## Se6Br3Cl (P1)
DFT-HSE06 results
theoretical E_g^dir: 1.58 eV

## orthorhombic Ag3Ni2F7 (Imm2)
r²SCAN+U results
mass per unit volume: 6.26 g cm⁻³
E_compound − E_competing phases: 71 meV atom⁻¹

## α-NaFeO2
DFT-PBE results
largest site-resolved magnetic moment: 3.64 Bohr magnetons
μ_0M_s: 0.00 T
FM stabilisation energy against the most favourable competing order: -129 meV per magnetic atom
experimental value: saturation moment per atom = 1.25 μB (in a saturating field, pulsed-field magnetization to 25 T); NaFeO2 (β, Pna21): ordered moment = 4.2 μB (for Fe, 290 K)

## VHPO4 (Cmc21)
r²SCAN+U results
mass per unit volume: 3.45 g cm⁻³

## tetragonal CuGa5S4 (I-4)
DFT-r2SCAN results
theoretical E_g: 1.43 eV

## monoclinic Bi2CdSe4 (C2/m)
r²SCAN+rVV10 results
net spin moment: 0.00 μB/atom

## orthorhombic UBC (Pnma)
DFT-r2SCAN results
volume per atom: 12.2 A^3/atom

## tetragonal Rb2MnF5 (P4/mmm)
r²SCAN+rVV10 results
bulk modulus B_0: 27 GPa

## tetragonal KNa2CuO2 (I4mm)
DFT-PBE results
shear modulus of elasticity: 7.1 GPa
Young's modulus: 20 GPa

## monoclinic SrCr4O6 (P21/m)
r²SCAN+U results
remark: the magnetic order is undecided
largest site-resolved magnetic moment: 2.99 Bohr magnetons
μ_0M_s: 0.00 T
absolute value of the spin polarization at E_F: 0.0 %
FM stabilisation energy against the most favourable competing order: -96 meV per magnetic atom

## tetragonal YPd5Al2 (I4/mmm)
DFT-r2SCAN results
theoretical E_g: 0.00 eV

## orthorhombic Sr2YCu3O7 (Pmmm)
DFT-r2SCAN results
volume per atom: 12.4 A^3/atom

## tetragonal BeFeF4 (I-4)
r²SCAN+U results
heat of formation: -2.89 eV per atom

## trigonal SrMg2FeH8 (P-3m1), start: r²SCAN
G₀W₀@r²SCAN results
lowest direct E_g^QP (G0W0 from r2SCAN): 3.41 eV
G₀W₀/r²SCAN gap difference E_g(direct) − E_g(fundamental): 0.16 eV

## rhombohedral ZrTa4N5 (R-3m)
DFT-r2SCAN results
heat of formation: -1.37 eV per atom

## AlSb, gap: HSE06, wavelength: 589, thickness: 500
an independent-particle absorption spectrum (r²SCAN+rVV10, shifted to HSE06's gap) results
theoretical absorption onset offset E_onset − E_g: 0.61 eV
index of refraction at 589 nm: 3.69
birefringence value (Δn) at λ = 589 nm: 0.000
experimental value: refractive index = 3.2 (cubic, at 5000 nm)